First-principles data

Calculations on RbTi2(PO4)3 (space group R-3c) with HSE06+D3 yield a V/N of 13 Å³ per atom. Experimentally, RbTi2(PO4)3 (R-3c) has a volume of 12.97 Å³/atom (295 K, diffraction).

Calculations on Ca3ZrSi2O9 (space group P21/c) with DFT-HSE06 yield a V/N of 13 Å³ per atom. In experiments on it, the volume is 13.05 Å³/atom (diffraction).

Calculations on tetragonal Hf2Au (space group No. 139) with HSEsol yield a V/N of 20 Å³ per atom. In the lab, Hf2Au (I4/mmm) shows a volume of 20.19 Å³/atom (diffraction).

With RPBE, we obtain for Heusler Ru2HfSn a V/N of 17 Å³ per atom.

Calculations on monoclinic KInSe2 (space group No. 15) with r2SCANh yield a V/N of 32 Å³ per atom. Measurements on it find a volume of 31.17 Å³/atom (diffraction).

With vdW-DF2, we obtain for orthorhombic RbPSe6 (space group No. 29) a V/N of 33 Å³ per atom. Experimentally, it has a volume of 28.92 Å³/atom (293 K, diffraction).

Calculations on chalcopyrite AgInSe2 (space group No. 122) with revPBE+D3 yield a V/N of 27 Å³ per atom. In experiments on it, the volume is 27.00 Å³/atom (diffraction).

With DFT-r2SCAN, we obtain for hexagonal Ti3SiC2 (space group No. 194) a V/N of 12 Å³ per atom. As measured, it has a volume of 11.96 Å³/atom (diffraction).

With revPBE+D3, we obtain for demicheleite-(I) (BiSI) (space group Pnma) a V/N of 29 Å³ per atom. When it is measured, the volume is 29.62 Å³/atom (diffraction).

With DFT (LDA), we obtain for orthorhombic Na2Ga2GeS6 (space group No. 43) a V/N of 22 Å³ per atom. In experiments on Na2Ga2GeS6 (Fdd2), the volume is 23.31 Å³/atom (293 K, diffraction).

With LAK, we obtain for β-ThSi2 a V/N of 21 Å³ per atom. In experiments on it, the volume is 19.35 Å³/atom (diffraction).

Calculations on corundum-type Mg4Ta2O9 with vdW-DF-cx yield a V/N of 11 Å³ per atom. Experimentally, Mg4Ta2O9 (P-3c1) has a volume of 10.82 Å³/atom (diffraction).

Calculations on tetragonal HgIn2Te4 (space group No. 121) with revPBE yield a V/N of 39 Å³ per atom. Measurements on HgIn2Te4 (I-4) find a volume of 33.81 Å³/atom (diffraction).

Calculations on monoclinic Na2Ti3O7 (space group No. 11) with LAK yield a V/N of 12 Å³ per atom. In experiments on it, the volume is 12.16 Å³/atom (diffraction).

With PET-OMATPES (a learned potential that was trained on r2SCAN), at its own relaxed structure and not DFT's, we obtain for FeGa3 (space group P42/mnm) a V/N of 16 Å³ per atom. In the lab, FeGa3 (P42/mnm) shows a volume of 16.12 Å³/atom (diffraction).

Calculations on CsCl-type TmAu (space group No. 221) with SCAN yield a V/N of 21 Å³ per atom. Experiment gives TmAu (Pm-3m) a volume of 21.80 Å³/atom (diffraction).